## W3Ru4Ti (No. 139)
AM05 results
average volume per atom: 14 Å³/atom

## Ti3W3C4 (P3m1)
HSE results
average volume per atom: 12 Å³/atom

## Ba2CuFeO3S (P4/nmm)
GGA-PBEsol results
average volume per atom: 16 Å³/atom

## Rb2AuI3Br2 (No. 2)
r²SCAN results
average volume per atom: 41 Å³/atom

## zinc-blende GaN, uniaxially strained by +0.8% along [110]
GFN1-xTB (tight binding) results
average volume per atom: 13 Å³/atom
measured: unstrained GaN (P63mc): volume 11.52 Å³/atom (diffraction)

## Lu2CuO4 (No. 139)
MACE-MPA-0 (machine-learned potential) results
average volume per atom: 12 Å³/atom

## In4GaN4As (No. 119)
GFN1-xTB (tight binding) results
average volume per atom: 18 Å³/atom

## Zr2Ti2Fe2As3 (P1)
SevenNet-l3i5 (machine-learned potential) results
average volume per atom: 16 Å³/atom

## Hg3Zn2S5 (No. 160)
HSE results
average volume per atom: 24 Å³/atom

## AuIn2 (No. 62), under biaxial strain of -2% in the (001) plane
PET-MAD-S 1.6 (machine-learned potential) results
average volume per atom: 22 Å³/atom
measured: unstrained AuIn2 (Fm-3m): volume 22.91 Å³/atom (diffraction)

## Se (No. 166)
MACE-MPA-0+D3(BJ) (machine-learned potential) results
average volume per atom: 25 Å³/atom
measured: Se (P21/c): volume 30.28 Å³/atom (diffraction)

## Hg2Be3SSe4 (No. 160)
r²SCAN results
average volume per atom: 21 Å³/atom